Computed values

Crystal	Symmetry	System	Functional	Remark	Result	lab value
cubic NaSr2OsS6	No. 225	at 1.5 GPa	optB86b-vdW	-	calculated bandgap energy 0.0 eV	-
rhombohedral ordered Ge1.5Si1.5C	No. 160	-	DFT-PBEsol	-	electronic density of states near the Fermi level (within about 0.2 eV) 0.155 states/eV per atom	-
orthorhombic TiVCo2	No. 25	+1.2% biaxial strain in the (001) plane	DFT (LDA)	-	calculated bandgap energy 0.0 eV	-
trigonal Cd4Zn2S3Se3	No. 156	-	PET-OMat-S (machine-learned potential)	-	Hill shear modulus 18.57 GPa; Young's modulus (Voigt–Reuss–Hill average) 49.67 GPa; C11 74.08 GPa; C12 40.08 GPa; C13 34.02 GPa; C33 96.60 GPa	-
monoclinic ordered Sn0.5Si0.5O2	No. 3	-	SevenNet-0+D3(BJ) (machine-learned potential)	-	lowest zone-center optical phonon frequency (negative if imaginary) 40.85 1/cm	-
rhombohedral ordered GaTe0.25Se0.5S0.25	No. 160	-1.2% biaxial strain in the (0001) plane	PBE+D3(BJ)	-	length of lattice vector a 3.767 Å; c-axis length 48.03 Å; ρ_calc 5.034 g/cm3; mean distance to the closest neighbouring atom 2.459 Å; minimum first-shell distance around Ga 2.398 Å; first-shell Ga bond distance (max.) 2.598 Å	-
monoclinic Hg	No. 12	-	DFT-r2SCAN	doubtful: it includes the strain energy of another functional's geometry	energy relative to the P6/mmm phase 5.69 meV per atom	-
hexagonal ordered InSe0.5S0.5	No. 187	+3% biaxial strain in the (0001) plane	PBE+D3	-	calculated bandgap energy 0.0 eV	-
monoclinic HfNb2N3	No. 10	-	DFT-r2SCAN	-	electronic density of states near the Fermi level (within about 0.4 eV) 0.393 states/eV per atom	-
chalcopyrite AgInSe2	-	-2% biaxial strain in the (001) plane	DFT-PBEsol	-	lowest zone-center optical phonon frequency (negative if imaginary) 24.99 1/cm	-
CrTe2	-	2D slab, +4% uniaxial strain in its plane, at right angles to a shortest lattice vector	DFT-PBEsol	-	electronic density of states near the Fermi level (within about 0.2 eV) 0.661 states/eV per atom; spin polarisation of the electronic states near the Fermi level 69.26 %; maximum local spin moment 2.638 μ_B; uniaxial stress as force per unit width (positive for tension) 1.272 N/m	-
tetragonal SnMgO2	No. 99	-	PBE+D3(BJ)	doubtful	reciprocal of the direction-averaged inverse hole effective mass 1.649 m0	-
orthorhombic CuCrSnS4	No. 74	+1.5% shear strain between [100] and [001]	PET-OMat-S (machine-learned potential)	-	ΔE vs. the undeformed cell 0.691 meV per atom; τ_shear 0.738 GPa	-
B1 RbH	-	-	GW (G₀W₀@PBE)	-	calculated Eg (direct) 5.117 eV	optical gap = 4.91 eV (at an unstated temperature, by optical transmission)
orthorhombic Fe2PtNi	No. 65	-	DFT-PBE	-	electronic density of states near the Fermi level (within about 0.2 eV) 0.641 states/eV per atom; average vF 4.194 10⁵ m/s; spin polarisation of the electronic states near the Fermi level -47.35 %; maximum local spin moment 2.767 μ_B; intraband plasma frequency ωp (isotropic average) 5.891 eV; direction-averaged ρλ 8.246 10⁻¹⁶ Ω m²	-
orthorhombic InAgO	No. 67	-	DFT-PBEsol	-	enthalpy of formation -0.3 eV/atom	-
tetragonal SnZr2CGe2	No. 119	-3% biaxial strain in the (001) plane	DFT-PBEsol	-	V/N 23 Å^3/atom	-
monoclinic ordered Pt2Ge0.5Si0.5	No. 12	-	PET-OMat-S (machine-learned potential)	-	Hill shear modulus 54.77 GPa; Young's modulus (Voigt–Reuss–Hill average) 149.7 GPa; Hill-averaged Poisson ratio 0.366; longitudinal acoustic velocity (polycrystalline average) 4.182 km/s; vt (polycrystal) 1.920 km/s; Debye characteristic temperature from elastic data 253.5 K	-
tetragonal HgAl2S4	No. 111	-	HSEsol	-	calculated bandgap energy 2.4 eV	-
hexagonal Li3As	No. 194	-	DFT-PBEsol	-	C33 90.36 GPa; C44 22.80 GPa; Hill-averaged Poisson ratio 0.159; longitudinal acoustic velocity (polycrystalline average) 5.655 km/s; vt (polycrystal) 3.600 km/s; Debye characteristic temperature from elastic data 467.7 K	-
tetragonal VMn2Al	No. 123	-	DFT (LDA)	doubtful	total magnetic moment per atom 0.5 μ_B/atom	VMn2Al (L2_1, Fm-3m): saturation moment per atom = 0.455 μB
tetragonal Cd4CCl4	No. 139	-	DFT-r2SCAN	-	calculated Eg (direct) 1.351 eV	-
orthorhombic ordered W0.5Mo0.5	No. 65	-2.4% biaxial strain in the (001) plane	EAM (force field)	without LO-TO splitting	highest-frequency Γ mode without LO–TO splitting 268 1/cm	-
tetragonal NiMgZn2	No. 123	-	DFT (LDA)	-	electronic density of states near the Fermi level (within about 0.2 eV) 0.401 states/eV per atom	-